| crystal | symmetry | theory | remark | result | experiment |
|---|---|---|---|---|---|
| FeCr2Se4 | No. 12 | r²SCAN | - | largest atomic magnetic moment 3.40 μ_B; μ_0M 0.00 T; energy advantage of parallel spin alignment over the best alternative arrangement -25 meV per magnetic atom | ordered moment = 3.4 μB (monoclinic, for Fe, neutron diffraction) |
| MgVN2 | No. 194 | r²SCAN | the magnetic order is undecided | largest atomic magnetic moment 0.77 μ_B; μ_0M 0.00 T; abs(P(E_F)) 0.0 %; energy advantage of parallel spin alignment over the best alternative arrangement 0.0 meV per magnetic atom | - |
| CsMnCl3 | No. 166 | r²SCAN+U | - | largest atomic magnetic moment 4.49 μ_B; μ_0M 0.00 T; energy advantage of parallel spin alignment over the best alternative arrangement -24 meV per magnetic atom | - |
| Th2Ni17 | No. 166 | r²SCAN | - | largest atomic magnetic moment 0.59 μ_B; μ_0M 0.35 T; abs(P(E_F)) 67 %; energy advantage of parallel spin alignment over the best alternative arrangement 31 meV per magnetic atom | - |
| CsVCl3 | No. 194 | r²SCAN | - | largest atomic magnetic moment 2.40 μ_B; μ_0M 0.00 T | ordered moment = 1.9 μB (CsNiCl3 type, single crystal, for V, extrapolated to 0 K) |
| EuIrAs | No. 109 | r²SCAN | - | largest atomic magnetic moment 6.69 μ_B; μ_0M 0.00 T; abs(P(E_F)) 0.0 %; energy advantage of parallel spin alignment over the best alternative arrangement -1 meV per magnetic atom | - |
| KCrP2S7 | No. 5 | r²SCAN | - | largest atomic magnetic moment 2.72 μ_B; μ_0M 0.00 T; energy advantage of parallel spin alignment over the best alternative arrangement -6 meV per magnetic atom | - |
| (NH4)2WCl6 | No. 225 | r²SCAN+rVV10 | - | largest atomic magnetic moment 1.17 μ_B; μ_0M 0.00 T | - |
| Ta2FeSi2 | No. 71 | r²SCAN | - | largest atomic magnetic moment 1.71 μ_B; μ_0M 0.28 T; abs(P(E_F)) 38 %; energy advantage of parallel spin alignment over the best alternative arrangement 33 meV per magnetic atom | - |
| CrB2O4 | No. 14 | r²SCAN+U | - | largest atomic magnetic moment 3.07 μ_B; μ_0M 0.00 T; energy advantage of parallel spin alignment over the best alternative arrangement -21 meV per magnetic atom | - |
| MgNiFe2Te4 | I-42m | r²SCAN | - | largest atomic magnetic moment 3.35 μ_B; μ_0M 0.00 T; abs(P(E_F)) 0.0 %; energy advantage of parallel spin alignment over the best alternative arrangement -76.8 meV per magnetic atom | - |
| Y2NiWO7 | Imma | r²SCAN | the magnetic order is undecided | largest atomic magnetic moment 1.61 μ_B; μ_0M 0.18 T | - |
| LiTcNF5 | P-1 | r²SCAN | - | largest atomic magnetic moment 1.47 μ_B; μ_0M 0.00 T; energy advantage of parallel spin alignment over the best alternative arrangement -33.8 meV per magnetic atom | - |
| K4CuO2I2 | No. 72 | r²SCAN | - | largest atomic magnetic moment 0.59 μ_B; μ_0M 0.00 T; energy advantage of parallel spin alignment over the best alternative arrangement -8 meV per magnetic atom | - |
| Ba2TiMoO6 | No. 225 | r²SCAN | - | largest atomic magnetic moment 0.82 μ_B; μ_0M 0.00 T; abs(P(E_F)) 0.0 %; energy advantage of parallel spin alignment over the best alternative arrangement -79 meV per magnetic atom | - |
| NaMnO2 | No. 14 | r²SCAN+U | - | largest atomic magnetic moment 3.29 μ_B; μ_0M 0.00 T; energy advantage of parallel spin alignment over the best alternative arrangement -7 meV per magnetic atom | NaMnO2 (C2/m): ordered moment = 2.92 μB (for Mn, neutron powder diffraction) |